Computed values

1. MgCu2SiSe4 (Pmn21), +0.5% uniaxial strain along [010]: r2SCAN harmonic average of the effective mass of holes over crystal directions 0.538 m_e, strain energy Es 0.097 meV per atom, stress along the uniaxial loading direction (positive for tension) 0.327 GPa
2. half-Heusler NbIrGe: PBEsol (remark: doubtful) harmonic average of the effective mass of holes over crystal directions 0.665 m_e
3. Hg2Zn5Te7 (I-4m2, #119): vdW-DF-cx harmonic average of the effective mass of holes over crystal directions 0.138 m_e
4. ScInGaAlAs4 (Pm, #6), under 2 GPa: PBEsol harmonic average of the effective mass of holes over crystal directions 0.147 m_e
5. Na2Li2MgZnTe4 (Cm), +1.2% uniaxial strain along [010]: r2SCAN harmonic average of the effective mass of holes over crystal directions 0.599 m_e, strain energy Es 0.543 meV per atom, stress along the uniaxial loading direction (positive for tension) 0.531 GPa
6. Te2O2SeS (Pm, #6): TASK harmonic average of the effective mass of holes over crystal directions 0.988 m_e, median optical excitation energy 5.142 eV
7. RuFeP4 (P2/m, #10), (001)-plane biaxial strain: +2%: r2SCAN+rVV10 (remark: doubtful) harmonic average of the effective mass of holes over crystal directions 0.706 m_e
8. C9H11ClN2O (P-1, #2), under 1 GPa: r2SCAN+D3(BJ) (remark: doubtful) harmonic average of the effective mass of holes over crystal directions 1.665 m_e
9. NaIn2Cl3 (Immm, #71): r2SCAN harmonic average of the effective mass of holes over crystal directions 0.634 m_e
10. Na2Ge4O9 (Pca2_1, #29): r2SCAN harmonic average of the effective mass of holes over crystal directions 2.483 m_e
11. Mg2AlSbN4 (Pmn2_1, #31): r2SCAN harmonic average of the effective mass of holes over crystal directions 1.429 m_e
12. AuPbSeF (P4/nmm, #129), lattice fixed to that of AgPbSeF: PBEsol harmonic average of the effective mass of holes over crystal directions 0.333 m_e, Hill shear modulus 22.67 GPa, Young's modulus (Voigt–Reuss–Hill average) 61.44 GPa, C11 110.7 GPa, C12 60.52 GPa
13. Be3HgSe4 (P-43m, #215): SCAN harmonic average of the effective mass of holes over crystal directions 0.367 m_e
14. CdCN2 (R-3m, #166), -2.4% (0001) biaxial strain, out-of-plane dimension fixed: vdW-DF-cx (remark: doubtful) harmonic average of the effective mass of holes over crystal directions 0.790 m_e
15. AuAlS2 (I-42d): LDA harmonic average of the effective mass of holes over crystal directions 0.409 m_e
16. Mg4CdHgS6 (P2/m, #10): r2SCAN harmonic average of the effective mass of holes over crystal directions 0.639 m_e
17. C4H12Si (Pnma): r2SCAN+D3(BJ) harmonic average of the effective mass of holes over crystal directions 2.163 m_e
18. CaB2F8 (P-3m1, #164): rev-vdW-DF2 (remark: doubtful) harmonic average of the effective mass of holes over crystal directions 6.862 m_e
19. Mg2ZnS2Se (I4mm): rSCAN harmonic average of the effective mass of holes over crystal directions 0.580 m_e
20. WTe2 (P-6m2, #187): r2SCAN (remark: doubtful) harmonic average of the effective mass of holes over crystal directions 0.585 m_e
21. NbOBr3 (Aem2, #39), lattice fixed to that of VOBr3: rev-vdW-DF2 harmonic average of the effective mass of holes over crystal directions 2.050 m_e
22. cubic SrTiO3 (Pm-3m, #221): vdW-DF-C09 (remark: doubtful) harmonic average of the effective mass of holes over crystal directions 1.108 m_e
23. CSe2 (Pa-3): rev-vdW-DF2 harmonic average of the effective mass of holes over crystal directions 1.157 m_e
24. YNaGe2S4 (P2/m, #10): r2SCAN harmonic average of the effective mass of holes over crystal directions 0.530 m_e
25. MgCdCoAs2O8 (P1, #1), (001)-plane biaxial strain: +0.8%: r2SCAN (remark: doubtful) harmonic average of the effective mass of holes over crystal directions 5.361 m_e
26. ZnO (P3m1, #156), [11-20] axis strained by +2.4%, remaining dimensions unchanged: PBEsol harmonic average of the effective mass of holes over crystal directions 0.376 m_e, median optical excitation energy 5.412 eV, strain energy Es 4.119 meV per atom, stress along the uniaxial loading direction (positive for tension) 4.884 GPa [experimental value: unstrained ZnO (wurtzite, P63mc): hole mass = 0.59 m_e (single value)]
27. Ba2AgSbO6 (I4/m, #87), uniaxially strained by -2.4% along [001]: revTPSS (remark: doubtful) harmonic average of the effective mass of holes over crystal directions 1.727 m_e
28. Cd2Ge2Sb3P (C2, #5), lattice fixed to that of Zn2Ge2Sb3P: PBEsol (remark: doubtful: the gap is so narrow that the bands may be inverted) harmonic average of the effective mass of holes over crystal directions 0.067 m_e
29. ZrS3 (Cmcm, #63): rev-vdW-DF2 harmonic average of the effective mass of holes over crystal directions 1.150 m_e [experimental value: ZrS3 (P21/m): hole mass = 0.87 m_e (along b, nano-ARPES)]
30. HgTl2PbBr4 (C2/m, #12): WC harmonic average of the effective mass of holes over crystal directions 0.482 m_e
31. KRb5Ag2Br4 (C2/m, #12), uniaxially strained by -2.25% along [100]: HSE06 (remark: doubtful) harmonic average of the effective mass of holes over crystal directions 1.326 m_e
32. SrCaSb (I4/mmm, #139): mBEEF harmonic average of the effective mass of holes over crystal directions 1.652 m_e